Calculated properties

1. TaNi6In (space group P4/mmm): r²SCAN volume 12.3 Å³ per atom
2. cubic V (vanadium) (space group No. 229), -0.75% [111] uniaxial strain: r2SCAN+rVV10 volume 13.2 Å³ per atom; vs experiment: unstrained V (Im-3m): volume = 13.83 Å³/atom (diffraction)
3. tetragonal CuMn (space group No. 123): WC volume 12.0 Å³ per atom
4. hexagonal InCu (space group No. 194): WC volume 18.6 Å³ per atom